DFT results

compound; space group; case; functional; remark; maximum zone-center phonon frequency (no LO-TO splitting) [cm⁻¹]; experiment
tetragonal Ti-Pt-Pd compound TiPtPd2; P4/mmm; -; MACE-MPA-0 (machine-learned potential); without LO-TO splitting; 212; -
trigonal beryllium zinc sulfide (BeZn3S4); P3m1; -; r2SCAN meta-GGA; without LO-TO splitting; 584; -
hexagonal Pt-Ir-Cu compound PtIr2Cu3; P-6m2; +2.25% biaxial strain in the (0001) plane; MACE-MPA-0 (machine-learned potential); without LO-TO splitting; 211; -
monoclinic Ba6Se3TeS2; C2/m; -; PET-OMAD-S (machine-learned potential); without LO-TO splitting; 178; -
rhombohedral gold indium telluride (AuInTe2); R3m; -; DFT (PBEsol); without LO-TO splitting; 172; -
hexagonal rubidium potassium sodium phosphide (RbKNaP); P6_3mc; -; DFT (PBEsol); without LO-TO splitting; 175; -
orthorhombic InHBr; Immm; -; DFT (PBEsol); without LO-TO splitting; 4125; -
monoclinic BiSBr; P2_1/m; +1.6% biaxial strain in the (100) plane; DFT-LDA; without LO-TO splitting; 260; unstrained BiSBr (Pnma): highest zone-centre phonon = 286.7 cm⁻¹ (Raman spectroscopy)